First-principles data

Within mBEEF, AgY2Cd (P4/mmm, tetragonal) (-1.2% biaxial strain in the (001) plane) is found to have a cell volume per atom of 24.9 Å³/atom.

AuV4 (I4/m, tetragonal) was studied in SOGGA11, where its cell volume per atom equals 14.7 Å³/atom.

FeLiF6 (R-3, rhombohedral) was studied in LDA+U (remark: doubtful: it relaxed to a cell whose proportions differ from the given one's by over 8%), where its cell volume per atom equals 9.7 Å³/atom.

Within DFT-PBEsol, ScTaN2O (Pmc21) is found to have a cell volume per atom of 11.9 Å³/atom.

Within rVV10, Sn3ZrS7Se (P3m1, trigonal) is found to have a cell volume per atom of 23.9 Å³/atom.

C2H3AgClN (P21/m, monoclinic) (at 3 GPa) was studied in rVV10, where its cell volume per atom equals 11.8 Å³/atom.

IrBaGe (P4/nmm, tetragonal) was studied in DFT-PBEsol, where its cell volume per atom equals 27.4 Å³/atom.

Within SOGGA11, alpha-MoO3 (Pnma) (remark: doubtful) is found to have a cell volume per atom of 13.7 Å³/atom. When it is measured, the volume is 12.69 Å³/atom (diffraction).

Within SCAN+rVV10, CdCaK2P2 (P-4m2, tetragonal) is found to have a cell volume per atom of 27.2 Å³/atom.

Rh3Pt (Cmmm, orthorhombic) was studied in OFR2, where its cell volume per atom equals 14.0 Å³/atom.

Within DFT-r2SCAN, magnesium aluminate spinel (Fd-3m, cubic) (-2% biaxial strain in the (110) plane) is found to have a cell volume per atom of 9.2 Å³/atom. When unstrained MgAl2O4 (Fd-3m) is measured, the volume is 9.87 Å³/atom (diffraction).

Pb6S3SeTe2 (C2/m, monoclinic) was studied in PET-OMat-S (machine-learned potential), where its cell volume per atom equals 30.2 Å³/atom.